First-principles data

Within r2SCAN meta-GGA, orthorhombic Hf2NaN3 (Immm) is found to have an ε_inf of 8.13, a lowest optical phonon frequency at Γ of 112 cm^-1, an ω_max(Γ) with LO–TO splitting of 647 cm^-1 and an average frequency ω_avg of the polar lattice vibrations of 174 cm^-1.
Within HSE06 hybrid DFT, monoclinic BiRbO2 (C2/c) is found to have an ε_inf of 3.43, a lowest optical phonon frequency at Γ of 55 cm^-1 and an ω_max(Γ) with LO–TO splitting of 614 cm^-1.
Within r2SCAN meta-GGA, BaThO3 (Imma) is found to have an ε_inf of 4.00, a lowest optical phonon frequency at Γ of 59 cm^-1, an ω_max(Γ) with LO–TO splitting of 692 cm^-1 and an average frequency ω_avg of the polar lattice vibrations of 88 cm^-1.
Rb2HgSnSe4 (I-42m) was studied in r2SCAN meta-GGA, where its ε_inf equals 5.41, its lowest optic-mode frequency ω_opt,min equals 36 cm^-1, its ω_max(Γ) with LO–TO splitting equals 250 cm^-1, its refractive index for light polarised along the slowest principal axis equals 2.62 and its average transverse effective charge of tin equals 2.74 e.
Within r2SCAN meta-GGA, tetragonal lithium gallate (I-42d) is found to have an ε_inf of 3.13, a lowest optical phonon frequency at Γ of 212 cm^-1, an ω_max(Γ) with LO–TO splitting of 770 cm^-1 and an average frequency ω_avg of the polar lattice vibrations of 429 cm^-1. In the lab, LiGaO2 (Pna21) shows an electronic permittivity of 2.93 (along b, by spectroscopic ellipsometry).
BiBeF5 (P1) was studied in r2SCAN meta-GGA, where its ε_inf equals 2.64.
Within r2SCAN meta-GGA, hexagonal PdK6Te2 (P-6) is found to have an ε_inf of 4.88.
rhombohedral potassium metathioborate (R-3c) was studied in r2SCAN meta-GGA, where its ε_inf equals 3.45.
cubic CuK3I4 (I-43m) was studied in r2SCAN meta-GGA, where its ε_inf equals 3.52.
Within r2SCAN meta-GGA, monoclinic WTlRbO4 (C2/c) is found to have an ε_inf of 3.35, a lowest optical phonon frequency at Γ of 34 cm^-1 and an ω_max(Γ) with LO–TO splitting of 924 cm^-1.
TiO(SO4) (Cmc21) was studied in r2SCAN meta-GGA, where its ε_inf equals 3.65.
Within r2SCAN meta-GGA, CsYCdSe3 (Cmcm) is found to have an ε_inf of 5.08.
orthorhombic tantalum dioxyfluoride (Pmma) was studied in r2SCAN meta-GGA, where its ε_inf equals 3.82.
Pd3P2Se6S2 (P-3m1) was studied in r2SCAN meta-GGA, where its ε_inf equals 7.32.
monoclinic NbLi2OCl4 (C2/m) was studied in r2SCAN meta-GGA, where its ε_inf equals 4.01.
Within r2SCAN meta-GGA, LiCd2Cl5 (P3m1) is found to have an ε_inf of 3.07.